{"formula": "Hf2O", "sg": "Pnnm", "xc": "DFT-r2SCAN", "r2SCAN square-wire resistivity ρ (w = 8 nm, T = 300 K) [μΩ cm]": 39.9}
{"formula": "In7Ir9S24", "sg": "C2/m", "case": "temperature: 300", "xc": "Boltzmann equation in r2SCAN+rVV10", "average κ_lat (r2SCAN+vdW, 300 K) [W/m-K]": 8.7, "300 K lattice thermal conductivity (LTC) in the lowest-κ direction from r2SCAN Boltzmann transport calculations [W/m-K]": 6.87, "highest-to-lowest directional ratio of lattice thermal conductivity κl at 300 K obtained by solving the BTE with r2SCAN force constants": 1.42, "average phonon linewidth-to-frequency ratio at 300 K from the Boltzmann transport equation with r2SCAN [%]": 0.67, "r2SCAN BTE coherent share of κ_lat at 300 K [%]": 2.81}
{"formula": "EuCuIn4", "sg": "Cmcm", "xc": "r2SCAN, quasi-harmonic to first order", "αV/3 at 300 K (r2SCAN) [ppm/°C]": 20.7, "r2SCAN Grüneisen parameter γ at 300 K": 1.92, "r2SCAN thermal pressure coefficient at 300 K [MPa/K]": 3.34}
{"formula": "Ti2SiN", "sg": "P63/mmc", "xc": "DFT-r2SCAN", "formation energy [eV per atom]": -1.31}
{"formula": "NiTi2O5", "sg": "Cmcm", "xc": "Meep, on r2SCAN+U with the gap of HSE06", "wire-grid PER at 193 nm [dB]": 41.4, "pass-axis transmittance of the wire grid at 193 nm [%]": 29}
{"formula": "ordered Mg0.5Hg0.5Te", "sg": "R3m", "xc": "strained cells' stresses (r2SCAN+rVV10)", "input longitudinal modulus for the AMSET calculation [GPa]": 58}
{"formula": "Y2Au6Si3", "sg": "P-62m", "xc": "DFT-r2SCAN", "formation energy [eV per atom]": -0.58}
{"formula": "Ti2PoO6(20-3)", "sg": "C2/m", "xc": "DFT-r2SCAN", "surface energy σ [J/m2]": 0.86}
{"formula": "Ca2Cu3Zn14", "sg": "R-3m", "case": "(10-11) surface", "xc": "DFT-r2SCAN", "surface energy σ [J/m2]": 1.11}
{"formula": "CaPdO3", "sg": "Cmcm", "xc": "r2SCAN, Reuss's bound at 300 K", "bulk modulus in the Reuss approximation at T = 300 K from the r2SCAN meta-GGA [GPa]": 151.6}
{"formula": "LaMg2NbN4", "sg": "I-42m", "xc": "DFT-HSE06", "theoretical band gap Eg [eV]": 3.67}
{"formula": "Fe7Te6", "sg": "Cmm2", "case": "(001) surface", "xc": "DFT-r2SCAN", "surface energy σ [J/m2]": 0.11}
{"formula": "HfOSe", "sg": "P213", "xc": "rev-vdW-DF2", "theoretical band gap Eg [eV]": 2.29}
{"formula": "Hf2Ta2O9", "sg": "Amm2", "case": "temperature: 300, grain: 20", "xc": "DFT-HSE06", "lattice part of the thermal conductivity parallel to c at 300 K (Boltzmann transport theory, HSE06 hybrid DFT) [W/m-K]": 15.37}
{"formula": "Y4Ga2O9", "sg": "P21/c", "xc": "DFT-HSE06", "theoretical band gap Eg [eV]": 5.33}
{"formula": "Mn2NiBe", "sg": "P4/nmm", "xc": "DFT-r2SCAN", "formation energy [eV per atom]": -0.15}
{"formula": "Ta6InSb", "sg": "Pm-3", "xc": "DFT-r2SCAN", "formation energy [eV per atom]": -0.05}
{"formula": "Zr2NbBeB5", "sg": "P3m1", "xc": "DFT-r2SCAN", "shear elastic modulus [GPa]": 225, "elastic modulus [GPa]": 515}
{"formula": "Ti2VMoC4", "sg": "P63/mmc", "xc": "DFT-r2SCAN", "average volume per atom [Å³/atom]": 9.8}
{"formula": "IrTe2", "sg": "P-3m1", "xc": "r2SCAN, from the Fermi surface", "average Drude plasma frequency calculated with r2SCAN [eV]": 5.02, "experiment": "plasma energy 4.84 eV (single crystal, in the basal plane, 300 K, reflectance)"}
{"formula": "LiAgGaAlO4", "sg": "Pc", "xc": "r2SCAN+rVV10, without spin-orbit coupling, over all directions", "effective mass of electrons [m₀]": 0.40}
{"formula": "AgTe7", "sg": "C2", "case": "(100) surface", "xc": "r2SCAN+rVV10", "remark": "may be polar", "surface energy σ [J/m2]": 0.31}
{"formula": "MgSb2(BF4)2F6", "sg": "R3", "xc": "r2SCAN+rVV10", "theoretical smallest direct gap [eV]": 5.36}
{"formula": "LiBaIrF6", "sg": "P-31c", "xc": "DFT-r2SCAN", "average volume per atom [Å³/atom]": 15.5}